Calculated properties

PET-OMAD-S (machine-learned potential) predicts that SiO2 (space group Pna21) has a shear modulus (Hill average) of 31.62 GPa, a Young's modulus (Hill average) of 57.74 GPa, a Poisson's ratio (Hill average) of -0.087, a longitudinal speed of sound in a polycrystal of 5.170 km/s, a transverse speed of sound in a polycrystal of 3.799 km/s and an elastic Debye temperature of 492.3 K. Measurements on SiO2 (amorphous) find a shear modulus of 31.3 GPa (293 K), a Young's modulus of 75 GPa (fibre), a Poisson's ratio of 0.17 (glass) and a Debye temperature of 492 K (low-temperature limit). Measurements on SiO2 (amorphous, fused quartz) find a longitudinal speed of sound of 5968 m/s, or 5.968 km/s. Measurements on SiO2 (amorphous, vitreous silica) find a transverse speed of sound of 3750 m/s (ultrasonics).
SCAN+rVV10 gives PbSTe (space group P6$_{3}$mc) (in the SnSTe lattice) a density of states within about 0.2 eV of the Fermi level of 0.779 states/eV per atom.
TASK gives ordered Hf$_{0.5}$Zr$_{0.5}$O$_{2}$ (space group I-4m2) (+1.5% (001) biaxial strain) a calculated band gap of 5.2 eV.
DFT-LDA gives the chromium titanium hafnium nitride CrTiHfN$_{3}$ (space group Imm2) a magnetic moment of 0.3 μB/atom.
DFT-LDA gives the strontium nickel copper antimonide Sr$_{2}$NiCuSb$_{2}$ (space group P-6m2) a volume of 24 Å³/atom.
r2SCAN meta-GGA predicts that CaScTaCu2 (space group I-4m2) has a volume of 20 Å³/atom.
DFT (PBEsol) gives AgAlS2 (space group P3m1) (-3% biaxial strain in the (0001) plane) a volume of 17 Å³/atom. Experimentally, unstrained AgAlS2 (P3m1) has a volume of 18.14 Å³/atom (diffraction).
LAK gives Sn3Si2Ge4C3 (space group Cm) a calculated band gap of 0.0 eV.
DFT (PBEsol) gives the V-Au compound VAu (space group P4/nmm) a Drude plasma energy (along c) of 3.281 eV, a resistivity times mean free path, ρλ (mean over directions) of 9.274 10⁻¹⁶ Ω m², a resistivity times mean free path, ρλ (in the basal plane) of 7.745 10⁻¹⁶ Ω m², a resistivity times mean free path, ρλ (along c) of 15.32 10⁻¹⁶ Ω m² and a Poisson's ratio (Hill average) of 0.399.
HSEsol predicts that MgCd3S4 (space group P3m1) has a calculated band gap of 2.5 eV.
DFT (PBEsol) gives PbZn4Se2Te3 (space group R3m) (on the lattice of CdZn4Se2Te3) a calculated smallest direct gap of 0.889 eV.
DFT (PBEsol) gives LiYOSe (space group R3m) (remark: doubtful) a hole mass (harmonic mean over directions) of 0.511 m_e.
DFT (PBEsol) gives orthorhombic BaTiO$_{3}$ a lowest optical phonon at the zone centre (negative if imaginary) of -72.84 cm⁻¹, a mean electronic relative permittivity of 6.054 and a long-wavelength refractive index (mean over directions) of 2.461. Measurements on it find a refractive index of 2.395 (orthorhombic, at 589 nm, least principal value). Measurements on BaTiO3 (tetragonal perovskite, P4mm) find an electronic permittivity of 5.3 (single crystal, ellipsometry).
HSE06 hybrid DFT gives Au$_{2}$SbCuIn$_{2}$ (space group P-4m2) a density of states within about 0.2 eV of the Fermi level of 0.265 states/eV per atom.
PET-MAD-S 1.6 (machine-learned potential) predicts that AlGaNP (space group P1) (uniaxial [100] strain of +1.5%) (remark: without LO-TO splitting) has a highest zone-center phonon of 681 cm-1.
DFT (PBEsol) predicts that In2Ga4NP4As (space group P1) (-1% biaxial strain in the (100) plane) (remark: without LO-TO splitting) has a highest zone-center phonon of 548 cm-1.
DFT (PBEsol) predicts that SrLa2Cu (space group P4mm) (on the lattice of SrLa2Ag) has a density of states within about 0.2 eV of the Fermi level of 1.193 states/eV per atom, a mean Fermi velocity of 2.501 10⁵ m/s, a Drude plasma energy (mean over directions) of 3.129 eV, a Drude plasma energy (in the basal plane) of 3.338 eV, a Drude plasma energy (along c) of 2.660 eV and a resistivity times mean free path, ρλ (mean over directions) of 18.61 10⁻¹⁶ Ω m².
LAK predicts that Al$_{6}$P$_{4}$AsSb (space group P3m1) (remark: doubtful: it includes the strain energy of another functional's geometry) has a formation energy of -0.6 eV/atom.
HSE06 hybrid DFT gives the Ti-Fe-Zn-Cd compound Ti$_{8}$Fe$_{2}$ZnCd (space group I4/mmm) a formation energy of 0.0 eV/atom.
BEEF-vdW predicts that Hf$_{3}$ZrC$_{2}$N$_{2}$ (space group P4mm) has a formation energy of -1.4 eV/atom.
r2SCAN+rVV10 predicts that SnTe (space group Pnma) (remark: without LO-TO splitting) has a highest zone-center phonon of 149 cm-1.
TPSS gives B1 InN a calculated band gap of 0.0 eV. As measured, InN (P63mc) has a band gap of 0.7 eV (300 K, direct).
r2SCAN meta-GGA predicts that Mg$_{6}$SO$_{3}$Se$_{2}$ (space group P1) (+1% (100) biaxial strain) has a lowest optical phonon at the zone centre (negative if imaginary) of 75.80 cm⁻¹, a mean electronic relative permittivity of 3.969 and a long-wavelength refractive index (mean over directions) of 1.992.
AK13 predicts that the calcium tungsten oxide Ca$_{3}$WO$_{6}$ (space group C2/m) (uniaxially strained by +3% along [100], zero transverse strain) has a mean electronic relative permittivity of 3.773 and a long-wavelength refractive index (mean over directions) of 1.942.
SevenNet-0 (machine-learned potential) predicts that the Ni-Pd-In compound NiPd$_{2}$In$_{3}$ (space group P-3m1) has a formation energy of -0.4 eV/atom.
r2SCAN meta-GGA predicts that Si3CO8 (space group C2) has a formation energy of -2.5 eV/atom.
r2SCAN meta-GGA gives MgY4Ga3 (space group P4/mmm) a resistivity at 300 K of 36 μΩ cm.
HSE06 hybrid DFT predicts that ZrNi2Si2 (space group I4/mmm) has a formation energy of -0.9 eV/atom.
r2SCAN meta-GGA gives CuGe2P3 (space group Imm2) a density of states within about 0.2 eV of the Fermi level of 0.045 states/eV per atom, a shear modulus (Hill average) of 57.95 GPa, a Young's modulus (Hill average) of 143.4 GPa, a Poisson's ratio (Hill average) of 0.237, a longitudinal speed of sound in a polycrystal of 6.202 km/s and a transverse speed of sound in a polycrystal of 3.641 km/s.
r2SCAN meta-GGA gives Ag$_{3}$NbSeTe$_{3}$ (space group R3m) a density of 6.761 g/cm³, a mean distance to the nearest neighbour of 2.671 Å, a lattice constant a of 12.34 Å, a lattice constant c of 4.910 Å and a mean distance from the Ag site to its 5 nearest neighbours of 2.951 Å.
Stillinger-Weber (force field) gives Cd$_{4}$SSe$_{2}$Te (space group I-42m) a shear modulus (Hill average) of 29.66 GPa, a Young's modulus (Hill average) of 74.82 GPa, an elastic constant C11 of 84.65 GPa, an elastic constant C12 of 36.24 GPa, an elastic constant C13 of 36.23 GPa and an elastic constant C33 of 83.55 GPa.
WC predicts that ordered AlGe$_{0.5}$Si$_{0.5}$ (space group Cm) has a calculated band gap of 0.0 eV.